Computed values

We ran DFT-r2SCAN on FeMnNi₄Rh₂ [P4mm] and found that its E_f is -0.14 eV/atom. We ran DFT-r2SCAN on Al₂₃GdO₄₈Si₅Zr [Pm] and found that its calculated electronic band gap is 3.91 eV. When Rb2Zn3Sn2S8 [C222] is calculated with DFT-r2SCAN, the volume per atom is 24.2 A^3/atom. When α-lithium gallium oxide [R-3m] is calculated with DFT-r2SCAN, the volume per atom is 8.8 A^3/atom. When LiGaO2 (Pna21) is measured, the volume is 10.75 Å³/atom (diffraction).